[LDA] GeSb2SeTe3 (R3m), sheet, 1 layer (remark: doubtful: it includes the strain energy of another functional's geometry): E_f = -0.08 eV per atom
[PBEsol] B2 RbCl: E_f = -1.94 eV per atom; vs lab value: RbCl (Fm-3m): formation enthalpy = -430.5 kJ/mol (298 K, thermochemical table)
[PET-OMat-S+D3(BJ) (machine-learned potential)] SnGe5N8 (Pm): E_f = -0.11 eV per atom
[PBEsol] YNiRh4 (Cmmm): E_f = -0.28 eV per atom
[revPBE] BaNbSbO6 (P312): E_f = -2.23 eV per atom
[MACE-MPA-0 (machine-learned potential)] Ba2ZrTiO6 (Fm-3m): E_f = -3.30 eV per atom
[PBE] SnGeSeTe (Cm) (remark: doubtful: it includes the strain energy of another functional's geometry): E_f = -0.22 eV per atom
[revTPSS] CrVO4-type PVO4 (remark: not the ground state; doubtful: it includes the strain energy of another functional's geometry): E_f = -2.23 eV per atom